Simulation summary

YInN2 (No. 156) by PBE => average volume per atom 17.2 Å^3/atom
MgMnF4 (Cmmm), +1% uniaxial strain along [010] by RPBE => average volume per atom 13.0 Å^3/atom
Ge13Si3 (No. 8), ε_[010] = -1%, uniaxial by GFN1-xTB (tight binding) => average volume per atom 23.8 Å^3/atom
zinc blende CdO, -1% equibiaxial strain in (110) by PBEsol => average volume per atom 16.2 Å^3/atom; vs expt.: unstrained CdO (Fm-3m): volume 12.94 Å³/atom (diffraction)
YGaAlN3 (P21) by PET-OMAD-S (machine-learned potential) => average volume per atom 12.7 Å^3/atom
Li2Ga2SiGe3O12 (No. 1) by MACE-MPA-0 (machine-learned potential) => average volume per atom 11.3 Å^3/atom
GaSc4N5 (No. 87) by PET-OMat-S (machine-learned potential) => average volume per atom 11.3 Å^3/atom
β-quartz SiO2 by PET-OMAD-S+D3(BJ) (machine-learned potential) => average volume per atom 13.7 Å^3/atom; vs expt.: volume 13.23 Å³/atom (diffraction)